Calculated properties

calcium mercury oxide Ca₂HgO₃ [R-3m], fixed Cd₂HgO₃ cell by r²SCAN => calculated minimum direct band gap 3.046 eV
Rb3As [Fm-3m] by r²SCAN (remark: without LO-TO splitting) => highest Γ-point phonon frequency 93 cm⁻¹
Cs₂MoOF₅ [I4mm], ε_biax = -2.4% in the (001) plane by r²SCAN => net magnetization 0.11 Bohr magnetons per atom
PdAl₂ intermetallic [Fm-3m] by PBEsol => lowest zone-center optical phonon frequency (negative if imaginary) 242.5 cm⁻¹
ordered HgS₀.₂Se₀.₈ [I-4] by PBEsol => lowest zone-center optical phonon frequency (negative if imaginary) 23.32 cm⁻¹, mean κ_lat (T = 300 K) 0.975 W m-1 K-1, κL (⊥ c, 300 K) 0.977 W m-1 K-1, κL along the c axis at 300 K 0.970 W m-1 K-1, isotopically pure lattice thermal conductivity κ_pure at 300 K, averaged over x, y and z 0.976 W m-1 K-1
Sc₄ZrCu intermetallic [P4/mmm] by PBEsol => second-order elastic constant C33 102.3 GPa, second-order elastic constant C44 47.67 GPa, Drude plasma energy ħω_p averaged over directions 3.002 eV, Drude plasma frequency for light polarized in the basal plane 3.305 eV, Drude plasma energy ħω_p along the c axis 2.279 eV, mean ρ0 × λ over crystal directions 14.02 10⁻¹⁶ Ω m²
ordered GaSe₀.₇₅S₀.₂₅ [P6₃mc] by SevenNet-0+D3(BJ) (machine-learned potential) (remark: without LO-TO splitting) => highest Γ-point phonon frequency 294 cm⁻¹; vs measured: GaSe0.75S0.25 (alloy, P-6m2): highest zone-centre phonon 324.9 cm⁻¹ (300 K, Raman scattering)
ordered Ba₀.₇₅Sr₀.₂₅C₂ [C2] by PBEsol (remark: doubtful: two programs disagree under PBEsol) => reciprocal of the direction-averaged inverse hole effective mass 4.634 mₑ
PdNi2InSb [P3m1], at 2.5 GPa by PBEsol => DOS within ~0.2 eV of EF 0.520 states/eV per atom
SrCaI₃Br [C2/m] by r2SCAN+D3(BJ) => calculated band gap 4.22 eV
Ti₂CuIn intermetallic [P4/mmm], fixed Ti₂PdIn cell by HSE06 (remark: doubtful) => net magnetization 0.53 Bohr magnetons per atom
manganese cobalt bismuth antimonide Mn₄Co₄BiSb₃ [P-43m], fixed Mn₄Rh₄BiSb₃ cell by PBEsol => net magnetization 1.03 Bohr magnetons per atom
Ca₂Ga₂Al₂Se₇S [Pm] by PBEsol => ΔHf -1.04 eV atom⁻¹
ordered Ta₅Mo₀.₅W₀.₅ [C2/m], under biaxial strain of +1.5% in the (001) plane, other dimensions fixed by PET-MAD-S 1.6 (machine-learned potential) => lowest zone-center optical phonon frequency (negative if imaginary) 70.75 cm⁻¹
AlPO₄ [I-4] by HSE06@PBE => calculated band gap 7.66 eV; vs measured: AlPO4 (phase not stated): optical gap 8.1 eV
SrAg₅ intermetallic [P6/mmm], ε_biax = -1.5% in the (11-20) plane by LDA => DOS within ~0.2 eV of EF 0.413 states/eV per atom